Simulation summary

Na2Li2Cu2Se3 [Immm, #71] (temperature: 300) was studied in self-consistent phonons (a learned potential corrected by r2SCAN, on DFT's structure as the potential relaxed it when warm), where its lowest static phonon frequency in the supercell at 300 K (SCPH, r2SCAN-corrected potential) equals 20 cm-1, its static frequency of the softest cell-doubling mode at 300 K (SCPH, r2SCAN-corrected potential) equals 30 cm-1, its static SCPH frequency of the lowest zone-center optical mode at 300 K using an r2SCAN-corrected MLIP equals 55 cm-1, its degree of anharmonicity at 300 K (SCPH, machine-learned potential corrected to r2SCAN) equals 0.38, its mean atomic volume at 300 K by SCPH with an r²SCAN-corrected machine-learned force field equals 18.73 A^3/atom and its vibrational free energy F_vib at T = 300 K (SCPH, r²SCAN-corrected ML potential) equals -24.1 meV per atom. CuScS2 [P21/m, #11] (temperature: 300) was studied in self-consistent phonons (a learned potential corrected by r2SCAN, on DFT's structure as the potential relaxed it when warm), where its lowest static phonon frequency in the supercell at 300 K (SCPH, r2SCAN-corrected potential) equals -29 cm-1, its static frequency of the softest cell-doubling mode at 300 K (SCPH, r2SCAN-corrected potential) equals -21 cm-1, its static SCPH frequency of the lowest zone-center optical mode at 300 K using an r2SCAN-corrected MLIP equals -29 cm-1, its lowest optical ω_static(Γ), if polar (SCPH, 300 K, r2SCAN-corrected MLP) equals -29 cm-1, its degree of anharmonicity at 300 K with zero-point vibrations included (SCPH, ML potential corrected to r2SCAN) equals 0.34 and its mean atomic volume at 300 K by SCPH with an r²SCAN-corrected machine-learned force field equals 19.14 A^3/atom. In experiments on CuScS2 (P3m1), the volume is 18.40 Å³/atom (diffraction). Within self-consistent phonons (a learned potential corrected by r2SCAN, on DFT's structure as the potential relaxed it when warm), LiThGeH [P-6m2, #187] (temperature: 300) is found to have a lowest static phonon frequency in the supercell at 300 K (SCPH, r2SCAN-corrected potential) of 56 cm-1, a static frequency of the softest cell-doubling mode at 300 K (SCPH, r2SCAN-corrected potential) of 85 cm-1, a static SCPH frequency of the lowest zone-center optical mode at 300 K using an r2SCAN-corrected MLIP of 125 cm-1, a lowest optical ω_static(Γ), if polar (SCPH, 300 K, r2SCAN-corrected MLP) of 125 cm-1, a degree of anharmonicity at 300 K (SCPH, machine-learned potential corrected to r2SCAN) of 0.26 and a mean atomic volume at 300 K by SCPH with an r²SCAN-corrected machine-learned force field of 16.43 A^3/atom. cubic CsPbF3 [Pm-3m, #221] (temperature: 300) was studied in self-consistent phonons (a learned potential corrected by r2SCAN, on DFT's structure as the potential relaxed it when warm), where its lowest static phonon frequency in the supercell at 300 K (SCPH, r2SCAN-corrected potential) equals 9 cm-1, its static frequency of the softest cell-doubling mode at 300 K (SCPH, r2SCAN-corrected potential) equals 9 cm-1, its static SCPH frequency of the lowest zone-center optical mode at 300 K using an r2SCAN-corrected MLIP equals 48 cm-1, its lowest optical ω_static(Γ), if polar (SCPH, 300 K, r2SCAN-corrected MLP) equals 48 cm-1, its SCPH anharmonicity score at 300 K for the structure relaxed by an r2SCAN-corrected machine-learned interatomic potential equals 0.5 and its mean atomic volume at 300 K by SCPH with an r²SCAN-corrected machine-learned force field equals 22.81 A^3/atom. Measurements on it find a volume of 21.77 Å³/atom (diffraction). Within self-consistent phonons (a learned potential corrected by r2SCAN, on DFT's structure as the potential relaxed it when warm), alpha-CsPbCl3 (temperature: 300) is found to have a lowest static phonon frequency in the supercell at 300 K (SCPH, r2SCAN-corrected potential) of -21 cm-1, a static frequency of the softest cell-doubling mode at 300 K (SCPH, r2SCAN-corrected potential) of -21 cm-1, a static SCPH frequency of the lowest zone-center optical mode at 300 K using an r2SCAN-corrected MLIP of 34 cm-1, a lowest optical ω_static(Γ), if polar (SCPH, 300 K, r2SCAN-corrected MLP) of 34 cm-1, a SCPH anharmonicity score at 300 K for the structure relaxed by an r2SCAN-corrected machine-learned interatomic potential of 0.57 and a dynamical stabilization temperature (SCPH, r2SCAN-corrected potential) of 600 K.